Computed values

1. cerium zirconium oxide (CeZr2O6) (space group Immm): the Bethe-Salpeter equation (on r2SCAN's bands) Bethe-Salpeter binding energy E_b of the first singlet exciton 0.553 eV, energy of the first bright exciton relative to the lowest singlet exciton 276 meV, total oscillator strength f_tot of the first bright exciton 0.31 per nm³, ΔE_ST 100.1 meV
2. rubidium aluminum titanium oxide (RbAlTiO4) (space group Pna21): r²SCAN net spin moment 0.00 μB/atom
3. cubic TaAgO3: r2SCAN+rVV10 mass density 9.09 g/cm^3, formation energy with respect to competing phases 21 meV atom⁻¹, cohesive energy per atom 6.26 eV/atom [observed: TaAgO3 (perovskite type): density = 9.244 g/cm³ (X-ray cell volume)]
4. lithium strontium copper nitride (Li9Sr2Cu2N5) (space group Cmmm): r²SCAN cell volume per atom 13.1 A^3/atom
5. MnSbSe2I (space group C2/m): r2SCAN+rVV10 electron effective mass 0.44 m0
6. rubidium hydride (RbH) (space group Cmcm): HSE06 calculated electronic band gap 3.61 eV [observed: RbH (Fm-3m): optical gap = 4.91 eV (at an unstated temperature, by optical transmission)]
7. cesium silver chloride (Cs2Ag2Cl) (space group P4/mmm): vdW-DF3-opt2 heat of formation -0.79 eV/atom
8. Mg2Rh2BeZn intermetallic (space group P4/mmm): r²SCAN cell volume per atom 14.2 A^3/atom
9. potassium radium fluoride (KRa3F6) (space group R-3m): r2SCAN, for the best-conducting or the mean polarisation interband onset energy (interband ε₂ = 1, best-conducting or average polarisation) 10.04 eV, lowest plasmon energy for the most conductive or the average polarisation 1.42 eV
10. Mg2AsI (space group P63mc): r²SCAN smallest principal value of the conduction-band effective mass tensor 0.353 m0, maximum directional electron effective mass 1.799 m0, electron density-of-states effective mass 2.085 m0, energy separation to the next conduction band at the CBM 0.06 eV, hole effective mass in the lightest direction 0.923 m0, maximum eigenvalue of the hole effective-mass tensor 10.127 m0
11. scandium iridium hydride (Sc2IrH2) (space group I4/mmm): r²SCAN heat of formation -0.88 eV/atom
12. lithium niobium silver boride (Li2NbAgB4) (space group P-6m2): r2SCAN+rVV10 net spin moment 0.00 μB/atom
13. AlCuGeSiAs4 (space group I-4): r²SCAN vertical energy spacing from the valence band edge to the next band below 0.13 eV, closest approach in energy of the next band to the lowest conduction band in the vicinity of the CBM 0.87 eV, closest approach in energy of the top valence band to the next lower band around the VBM 0.07 eV, max(⟨m_e*⟩, ⟨m_h*⟩) 0.34 m0
14. niobium bromide (NbBr3) (space group P63/mcm): r2SCAN+rVV10 heat of formation -1.02 eV/atom
15. sodium thallium fluoride (Na3TlF6) (space group R3): HSE06, on the structure from r2SCAN, of the electrons alone refractive index n (HSE06) 1.417, birefringence Δn calculated with HSE06 0.008
16. marcasite-type FeSe2: HSE06 calculated electronic band gap 1.59 eV [observed: band gap = 0.9 eV]